DFT results

Q: What does optB88-vdW give for monoclinic C4H21NO6 (P21/m)?
A: The atomic volume is 7.6 A^3/atom.
Measurements on it find a volume of 8.44 Å³/atom (190 K, diffraction).

Task: estimate the HSE06 result for orthorhombic MoP2 (Cmc21) (under uniaxial strain of -1.5% in the [100] direction).
Answer: atomic volume 14.3 A^3/atom

Q: What does LDA give for InAl3NSb3 (R3m)?
A: The atomic volume is 25.1 A^3/atom.

Q: What does r2SCAN give for cubic Ba2UMnS6 (Fm-3m)?
A: The atomic volume is 25.0 A^3/atom.

Task: estimate the r2SCAN result for trigonal Pb3SnCd2Te6 (P-3m1) (P-3m1-ordered, unlike-pair fraction 0%).
Answer: atomic volume 32.0 A^3/atom

Task: estimate the MACE-MPA-0 (machine-learned potential) result for tetragonal BaPbAl4S8 (P422) (-1.5% biaxial strain parallel to (100)).
Answer: atomic volume 24.5 A^3/atom

Q: What does SevenNet-0 (machine-learned potential) give for cubic Cu6MoO8 (Pm-3) (under uniaxial strain of -2.4% in the [110] direction)?
A: The atomic volume is 11.3 A^3/atom.

Q: What does PET-MAD-S 1.6 (machine-learned potential) give for triclinic MgCdHg2Se4 (P-1) (+2.4% biaxial strain parallel to (010))?
A: The atomic volume is 28.0 A^3/atom.

Task: estimate the LDA result for trigonal AlBN2 (P3m1) (-0.75% biaxial strain parallel to (0001)).
Answer: atomic volume 7.9 A^3/atom

Task: estimate the PET-MAD-S 1.6 (machine-learned potential) result for HfNi4S4 (I-42m).
Answer: atomic volume 16.3 A^3/atom

Task: estimate the PBEsol result for EuMg2La (Fm-3m).
Answer: atomic volume 30.1 A^3/atom

Task: estimate the PBEsol result for rock salt YN.
Answer: atomic volume 14.3 A^3/atom
When YN (Fm-3m) is measured, the volume is 14.50 Å³/atom (diffraction).

Q: What does rev-vdW-DF2 give for orthorhombic TiSe3 (Cmcm) (+2.4% biaxial strain parallel to (010))?
A: The atomic volume is 22.4 A^3/atom.

Q: What does r2SCAN give for monoclinic MgPb3S4 (C2/m)?
A: The atomic volume is 24.5 A^3/atom.

Task: estimate the SevenNet-l3i5 (machine-learned potential) result for orthorhombic AgCu4CoSn2 (Pmm2) (-2% biaxial strain parallel to (010)).
Answer: atomic volume 14.8 A^3/atom

Task: estimate the LDA result for monoclinic S (C2/c).
Answer: atomic volume 21.6 A^3/atom
When S (C2/c) is measured, the volume is 25.31 Å³/atom (163 K, diffraction).

Task: estimate the OFR2 result for RuSn2 (P4/mmm).
Answer: atomic volume 20.3 A^3/atom
In experiments on RuSn2 (I4/mcm), the volume is 19.37 Å³/atom (diffraction).

Q: What does r2SCAN give for Fe7Ga (I4/mmm)?
A: The atomic volume is 11.9 A^3/atom.

Q: What does PBEsol give for tetragonal Ca2CuFeO3Se (P4/nmm)?
A: The atomic volume is 13.7 A^3/atom.

Task: estimate the CHGNet 0.3.0 (machine-learned potential) result for orthorhombic TiAl2 (Cmmm) (at a pressure of 4.5 GPa).
Answer: atomic volume 15.3 A^3/atom
In experiments on TiAl2 (Cmmm) at ambient pressure, the volume is 16.09 Å³/atom (diffraction).

Q: What does PBEsol give for tetragonal NbVF6 (I4/mmm) (+1% biaxial strain parallel to (110))?
A: The atomic volume is 16.1 A^3/atom.

Task: estimate the PET-MAD-S 1.6 (machine-learned potential) result for monoclinic ordered Hg0.5Zn0.5Se (Cm) (under uniaxial strain of +1.5% in the [11-20] direction).
Answer: atomic volume 26.2 A^3/atom

Task: estimate the PBEsol result for tetragonal In2Te3 (I41md).
Answer: atomic volume 40.1 A^3/atom
As measured, In2Te3 (F-43m) has a volume of 35.18 Å³/atom (diffraction).

Q: What does r2SCAN+D3(BJ) give for InGa3B4Se8 (P3m1)?
A: The atomic volume is 20.5 A^3/atom.

Q: What does PBEsol give for triclinic RuCo3NiAg3 (P1) (P1-ordered, unlike-pair fraction 53%)?
A: The atomic volume is 13.2 A^3/atom.

Q: What does PBEsol give for R-Nb2O5 (C2/m) (-2% biaxial strain in the (010) plane)?
A: The atomic volume is 13.5 A^3/atom.
Measurements on unstrained Nb2O5 (C2/m) find a volume of 14.64 Å³/atom (diffraction).

Q: What does PBEsol give for tetragonal NaAlSe2 (I-42d) (under uniaxial strain of -1.6% in the [110] direction)?
A: The atomic volume is 25.7 A^3/atom.
When unstrained NaAlSe2 (C2/c) is measured, the volume is 24.88 Å³/atom (diffraction).

Task: estimate the r2SCAN+rVV10 result for monoclinic PbFBr (C2/m).
Answer: atomic volume 26.5 A^3/atom
When PbFBr (P4/nmm) is measured, the volume is 22.10 Å³/atom (diffraction).

Q: What does r2SCAN give for cubic MgCoIrSn (F-43m)?
A: The atomic volume is 15.3 A^3/atom.

Q: What does r2SCAN give for hexagonal Nb2AlN (P63/mmc)?
A: The atomic volume is 13.9 A^3/atom.

Q: What does PET-OMAD-S+D3(BJ) (machine-learned potential) give for triclinic C17H22B10 (P-1) (at a pressure of 1.5 GPa)?
A: The atomic volume is 7.9 A^3/atom.
Measurements on C17H22B10 (P-1) at ambient pressure find a volume of 9.63 Å³/atom (293 K, diffraction).

Task: estimate the PBEsol result for orthorhombic MoCoNi2Si5 (Imm2) (+2% biaxial strain parallel to (100)).
Answer: atomic volume 13.6 A^3/atom